Calculated properties

The point defect Cl(S) in ordered Mg₀.₂₅Hg₀.₇₅S [P4̄3m] (1 in 32) was studied in HSE06 hybrid DFT, where its computed max. energy gap near EF equals 1.304 eV and its computed gap between the highest occupied and lowest unoccupied levels equals 0.000 eV. The point defect Co(Ag) in LaAgCdP₂ [P3m1] (1 in 9) was studied in DD-r2SCANH, where its computed max. energy gap near EF equals 1.290 eV, its computed gap between the highest occupied and lowest unoccupied levels equals 1.290 eV, its net spin magnetisation per cell equals 2 μ_B and its largest atomic spin magnetic moment equals 1.911 μ_B. The point defect Va(O)× in Cs₂Sn₂O₃ [R3̄m] (28-atom cell) was studied in DD-RSH-CAM, where its computed max. energy gap near EF equals 1.721 eV and its computed gap between the highest occupied and lowest unoccupied levels equals 1.721 eV. Within HSE06 hybrid DFT, Na substituting for Cs (10-fold site) in Cs3MnI5 [I4/mcm] (1 in 12) is found to have a computed max. energy gap near EF of 4.169 eV, a computed gap between the highest occupied and lowest unoccupied levels of 4.169 eV, a net spin magnetisation per cell of 20 μ_B and a largest atomic spin magnetic moment of 4.619 μ_B. The point defect Br(Cl) in NaO₂Cl [C2/c] (1 in 6) was studied in HSE06 hybrid DFT, where its computed max. energy gap near EF equals 4.085 eV and its computed gap between the highest occupied and lowest unoccupied levels equals 4.085 eV. Within r2SCANh, In₅AlAs₄Sb₂ [P1] is found to have a computed max. energy gap near EF of 0.489 eV and a computed gap between the highest occupied and lowest unoccupied levels of 0.489 eV. Within LMBJ, the point defect As(Ta) (site 2 of 2) in triclinic BiTaO₄ (12.5% As) is found to have a computed max. energy gap near EF of 4.148 eV and a computed gap between the highest occupied and lowest unoccupied levels of 4.148 eV. When undoped BiTaO4 (P-1) is measured, the band gap is 3.06 eV (powder, UV-vis diffuse reflectance). Within r2SCAN+rVV10, MgHfTi₂O₇ [C2] is found to have a computed max. energy gap near EF of 4.341 eV and a computed gap between the highest occupied and lowest unoccupied levels of 4.341 eV. Within r2SCAN meta-GGA, the point defect Ru(Al) in chalcopyrite CuAlSe₂ (1 in 10) is found to have a computed max. energy gap near EF of 0.293 eV and a computed gap between the highest occupied and lowest unoccupied levels of 0.069 eV. Measurements on undoped CuAlSe2 (chalcopyrite, I-42d) find a band gap of 2.71 eV. The point defect Taᵢ× in RbTaP₂O₈ [C2/m] (36-atom cell) was studied in r2SCAN meta-GGA, where its computed max. energy gap near EF equals 2.138 eV and its computed gap between the highest occupied and lowest unoccupied levels equals 0.305 eV. Within GGA-PBEsol, the point defect Ag(Cu) (site 2 of 3) in ScCu₂InO₄ [C2/m] (1 in 8) is found to have a computed max. energy gap near EF of 1.147 eV and a computed gap between the highest occupied and lowest unoccupied levels of 1.147 eV. ordered Rb₂S₀.₅Se₀.₅ [P4/mmm] was studied in SCAN, where its computed max. energy gap near EF equals 2.203 eV and its computed gap between the highest occupied and lowest unoccupied levels equals 2.203 eV. Within DD-RSH-CAM, K substituting for Rb in alpha-RbN3 [I4/mcm] (1 in 8) is found to have a computed max. energy gap near EF of 7.779 eV and a computed gap between the highest occupied and lowest unoccupied levels of 7.779 eV. CdZnSiO₄ [Cm] was studied in HSE06 hybrid DFT, where its computed max. energy gap near EF equals 3.066 eV and its computed gap between the highest occupied and lowest unoccupied levels equals 3.066 eV. The point defect Hf(Mg)× in Mg₄HfSnO₈ [F4̄3m] (28-atom cell) was studied in HSE06 hybrid DFT, where its computed max. energy gap near EF equals 2.847 eV and its computed gap between the highest occupied and lowest unoccupied levels equals 1.182 eV. Within v2-sregTM, the point defect Cs(Rb) in Rb₂PdSe₂ [Immm] (1 in 16) is found to have a computed max. energy gap near EF of 1.018 eV and a computed gap between the highest occupied and lowest unoccupied levels of 1.018 eV.